First-principles data

According to rev-vdW-DF2, Cl2FeN2V [P-6m2, No. 187] (-1% uniaxial deformation along [1-100]) has a volume of 15.2 A^3/atom.

According to GGA-PBEsol, a two-dimensional crystal of O3PbTi has a computed smallest valence-to-conduction band gap at the same k-point of 3.172 eV.

According to SevenNet-l3i5 (machine-learned potential), Ge3Si11 [R3m, No. 160] has a K_0 of 86 GPa.

According to GGA-PBE, HfS4Sn [R-3m, No. 166] has a computed energy band gap of 0.00 eV.

According to GGA-PBEsol, a two-dimensional crystal of GeSe has a VBM depth below vacuum of 4.31 eV.

According to Stillinger-Weber (force field), Hg2SSe [Cm, No. 8] has a lowest optical-branch frequency at the BZ center (negative for an imaginary mode) of 48.65 cm-1.

At the r2SCAN+rVV10 level, STe2Y2 [R-3m, No. 166] shows a volume of 30.5 A^3/atom.

According to WC, a two-dimensional crystal of SSeW (remark: doubtful) has a VBM depth below vacuum of 5.11 eV.

At the r2SCAN+D3(BJ) level, Ta3W2 [Fmmm, No. 69] (-3% uniaxial deformation along [100]) shows a N(E) within ~0.2 eV of E_F of 0.823 states/eV per atom.

At the r²SCAN level, TaMnGe4 [C2/m] shows a net spin moment of 0.34 μB per atom.

When unstrained Cl3CsNi (P63/mmc) is measured, the ordered moment is 1.1 μB (for Ni, neutron diffraction). At the r²SCAN level, Cl3CsNi [P6_3/mmc, No. 194] (+1.2% uniaxial deformation along [0001]) shows a largest on-site spin moment of 1.580 Bohr magnetons, an energy difference ΔE with respect to the unstrained lattice of 0.555 meV/atom and a uniaxial stress σ (positive in tension) of 0.697 GPa.

In the lab, unstrained PbS (rocksalt, Fm-3m) shows a smallest direct gap of 0.41 eV (300 K, direct). At the GGA-PBEsol level, PbS [Fm-3m, No. 225] (lattice fixed to that of PbSe) shows a computed smallest valence-to-conduction band gap at the same k-point of 0.675 eV.